* cubic BP in Fm-3m, #225: PBE average volume per atom 10.1 Å^3/atom; vs experiment: BP (F-43m): volume 11.77 Å³/atom (diffraction)
* rhombohedral ordered Hg₀.₅Zn₀.₅Te in R3m, #160: PBEsol average volume per atom 31.2 Å^3/atom
* ilmenite-type TiZnO₃ in R-3, #148: PET-OMAD-S+D3(BJ) (machine-learned potential) average volume per atom 10.0 Å^3/atom
* rhombohedral ordered Sn₀.₅Ge₀.₅Te in R3m, #160, -2% biaxial strain in the (0001) plane: PBEsol average volume per atom 28.1 Å^3/atom